Simulation summary

compound, space group, system, functional, remark, result, lab value
WReS4, "Pmmn, #59", -, HSEsol, -, density of states within about 0.4 eV of the Fermi level 0.311 states/eV per atom, -
BaAgSF, P4/nmm, "(100) surface, 4.2 Å film", DFT-PBEsol, -, ionization potential 4.2 eV, -
CsMgInAs2(0 1 0) slab, "C2/m, #12", t_film = 4.4 Å, DFT-PBEsol, -, ionization potential 4.1 eV, -
Ba2MgAs2(1 0 0) slab, "Cmc2_1, #36", t_film = 6.8 Å, DFT-PBEsol, -, work function 3.2 eV, -
Sc4RhInGa2, "R-3m, #166", -, DFT-PBEsol, -, lowest optical phonon at the zone centre (negative if imaginary) 21.51 cm⁻¹, -
Y2ScGe2, "P4/mbm, #127", -, DFT-PBEsol, -, bulk modulus 84 GPa, -
TaPd2, "Immm, #71", "silicon replacing palladium, 1 in every 18 substituted", DFT-PBEsol, -, density of states within about 0.4 eV of the Fermi level 0.533 states/eV per atom, -
Ca2AgGa5, "Cmcm, #63", -, DFT-r2SCAN, without LO-TO splitting, top optical phonon 231 cm⁻¹, -
MgNiSn2(1 0 0) slab, "Cmmm, #65", t_film = 4.6 Å, DFT-r2SCAN, -, surface energy 0.9 J/m², -
YAg7Al5, "C2, #5", "germanium replacing aluminum (next to 6 Ag and 4 Al), 1 in every 10 substituted", v2-sregTM, -, density of states within about 0.4 eV of the Fermi level 0.304 states/eV per atom, -
Hf2Au3Cu, -, "(110)-oriented slab, thickness ~7 Å, Hg replacing the outermost Au atoms", BEEF-vdW, -, density of states within about 0.2 eV of the Fermi level 0.841 states/eV per atom, -
YTiNbIr2, "I-4m2, #119", -, DFT (LDA), doubtful: it includes the strain energy of another functional's geometry, energy of formation -0.7 eV per atom, -
Sr2MgAg3Bi4, "P-4m2, #115", "neutral missing silver atom (4-fold site), 30-atom supercell, referenced to the pure elements", DFT-r2SCAN, -, defect formation energy -0.1 eV, -
Pd3Si4, "C2/m, #12", -, DFT-r2SCAN, -, reflectance at 589 nm 51.63 %; refractive index at 589 nm 3.216; extinction coefficient at 589 nm 2.970; extinction coefficient at 193 nm 2.102, -
Pd2ZnIn, Fm-3m, "(110) surface, 11.1 Å film", DFT-r2SCAN, doubtful, density of states within about 0.2 eV of the Fermi level 0.394 states/eV per atom, -
GaGeS3, "P-31m, #162", -, r²SCAN+D3(BJ), -, onset of strong absorption (10 per μm) 2.401 eV; reflectance at 589 nm 29.13 %; refractive index at 589 nm 3.345; extinction coefficient at 589 nm 0.012; refractive index at 193 nm 2.522; extinction coefficient at 193 nm 1.962, -
Cd7ZnS6Se2, P3m1, "neutral S vacancy (site 6 of 6), 48-atom cell", DD-PBE0, -, calculated widest gap near the Fermi level 2.023 eV; calculated gap between filled and empty levels 2.023 eV, -
Cd4SnSe5, C2/m, "neutral Cd vacancy (site 1 of 2), 30-atom cell, from the pure elements", PET-OMat-S (machine-learned potential), -, defect formation energy 1.1 eV, -
Ti3MoNi2, "P4/mmm, #123", -, DFT-r2SCAN, -, energy of formation -0.3 eV per atom, -
CuInS2, R3m, "(11-20) surface, 3.9 Å film", DFT-r2SCAN, -, surface energy 0.3 J/m², -
Ga6Al2As3Sb5, "Pm, #6", "neutral missing gallium atom (site 2 of 6), 32-atom host supercell", DFT-r2SCAN, -, calculated widest gap near the Fermi level 0.386 eV; calculated gap between filled and empty levels 0.000 eV, -
Pd3In2S2, R-3m, "N substituting for S, 1 in 8", DFT-r2SCAN, -, substitution energy 2.5 eV, -
WSeS, C2/m, -, r²SCAN+D3(BJ), -, mean distance from Se to its 3 nearest neighbours 2.532 Å; mean distance from S to its 3 nearest neighbours 2.404 Å, -
SrPd2Si2, -, "(100)-oriented slab, thickness ~8 Å, Cu replacing the outermost Pd atoms", vdW-DF-cx, -, density of states within about 0.2 eV of the Fermi level 0.591 states/eV per atom, -
CrCo5, -, "(100)-oriented slab, roughly 7 Å in thickness, corresponding to a {110} face of the cubic parent", DFT-r2SCAN, doubtful, work function 4.6 eV, -
α-PbO2-type titanium dioxide(1 1 0) slab, -, t_film = 7.0 Å, r²SCAN+rVV10, -, ionization potential 7.8 eV, "TiO2 (P42/mnm): ionisation energy 7.67 eV (single crystal, (110) face, UPS work function plus XPS valence-band edge)"
CaNi3Si2, P6/mmm, -, DFT-r2SCAN, -, density of states within about 0.4 eV of the Fermi level 0.532 states/eV per atom, -
Ti4As3, "I-43d, #220", "gallium replacing arsenic, 1 in every 12 substituted", DFT (LDA), doubtful: it includes the strain energy of another functional's geometry, substitution energy 1.0 eV, -
BaCuSnSb(1 0 0) slab, "Cmcm, #63", t_film = 11.8 Å, DFT-r2SCAN, -, work function 3.3 eV, -
pyrite-type palladium diselenide, -, "magnesium replacing palladium, 1 in every 8 substituted", TASK, -, density of states within about 0.4 eV of the Fermi level 0.504 states/eV per atom, -
MoAl3Cu2, "Imm2, #44", -, HISS, -, calculated band gap 0.0 eV, -
RbAgInCl6(1 0 0) slab, "C2, #5", t_film = 6.9 Å, PET-OMat-S (machine-learned potential), -, surface energy 0.1 J/m², -